formula, symmetry, case, method, remark, highest zone-center phonon [cm⁻¹], experimental value
CdHgSSe, "R3m, #160", +1.6% [0001] uniaxial strain, GGA-PBEsol, without LO-TO splitting, 252, -
Cu6CTe, P-6m2, -, PET-OMat-S (machine-learned potential), without LO-TO splitting, 733, -
ordered Mg0.5Hg0.5S, "R3m, #160", -2.4% [11-20] uniaxial strain, PBE+D3, without LO-TO splitting, 349, -
zinc blende Sn0.5Ge0.5, -, -, GFN1-xTB (tight binding), without LO-TO splitting, 229, -
marcasite iron ditelluride, "Pnnm, #58", -1% [010] uniaxial strain, GGA-PBE, without LO-TO splitting, 265, -
As2CCa2Sc2, "P-6m2, #187", +3.6% [0001] uniaxial strain, GGA-PBEsol, without LO-TO splitting, 414, -
wurtzite gallium monoarsenide, "P63mc, #186", -, GGA-PBE, without LO-TO splitting, 255, "GaAs (P63mc): highest zone-centre phonon 267 cm⁻¹ (nanostructure, Raman scattering at room temperature)"
eitelite C2MgNa2O6, -, under 7.5 GPa pressure, r2SCAN meta-GGA, without LO-TO splitting, 1490, -
CGeSi2, "Pmm2, #25", -, DFT-LDA, without LO-TO splitting, 628, -
zinc monoxide (ZnO), -, under 5 GPa pressure, GGA-PBE, without LO-TO splitting, 536, "ZnO (P63mc) at ambient pressure: highest zone-centre phonon 551.7 cm⁻¹ (single crystal, 10 K, inelastic neutron scattering)"
wurtzite SiGe, P63mc, +1.2% uniaxial strain along [11-20], DFT-LDA, without LO-TO splitting, 412, "Si0.5Ge0.5 (diamond-type random alloy, Fd-3m): highest zone-centre phonon 490 cm⁻¹ (film, 300 K, Raman scattering)"
CoNiSi4, "P4/mmm, #123", +2% [001] uniaxial strain, PET-OMat-S (machine-learned potential), without LO-TO splitting, 379, -
PdSb2, Pa-3, -, PET-MAD-S 1.6 (machine-learned potential), without LO-TO splitting, 181, -
ordered Pd2Ge0.5Si0.5, "P-6m2, #187", -, PET-OMat-S (machine-learned potential), without LO-TO splitting, 288, -
CoFe2Pt, "Pmmm, #47", -, EAM (force field), without LO-TO splitting, 281, -
argutite (germanium(IV) oxide), -, -, GGA-PBEsol, without LO-TO splitting, 828, "highest zone-centre phonon 873 cm⁻¹ (rutile-type, 300 K, micro-Raman spectroscopy)"
GeO6Pb2, "C2, #5", -, MACE-MPA-0 (machine-learned potential), without LO-TO splitting, 685, -
ordered ZnSe0.5Te0.5, "P3m1, #156", "(11-20) biaxial strain, ε = -1%", PET-MAD-S 1.6 (machine-learned potential), without LO-TO splitting, 212, -
Cu3NaOS, "R3m, #160", -, PBE+U+D3, without LO-TO splitting, 545, -
Al2NP, "P3m1, #156", "(0001) biaxial strain, ε = +1.2%", GGA-PBEsol, without LO-TO splitting, 642, -
W3Mo2N5, P-6m2, -, PET-MAD-S 1.6 (machine-learned potential), without LO-TO splitting, 531, -
ordered InP0.5As0.5, "P-4m2, #115", under 0.5 GPa pressure, GGA-PBE, without LO-TO splitting, 284, -
magnesium chromate(VI) (MgCrO4), "I41/amd, #141", -, RPBE, without LO-TO splitting, 919, -
AlInO3, "R3c, #161", -, SevenNet-l3i5 (machine-learned potential), without LO-TO splitting, 669, -